MnP-type PdSi (Pnma), -3.6% uniaxial strain along [001]; DFT-HSE06; volume 14.5 A^3/atom; vs expt.: unstrained PdSi (Pnma): volume 14.65 Å³/atom (diffraction)
Cu5NiCo2 (I4/mmm); DFT-r2SCAN; volume 11.4 A^3/atom
AgCuZnPbTe₄ (I4̄, tetragonal); PET-MAD-S 1.6 (machine-learned potential); volume 31.4 A^3/atom
spinel MgTi₂O₄, +2% uniaxial strain along [001]; r2SCAN-L; volume 10.9 A^3/atom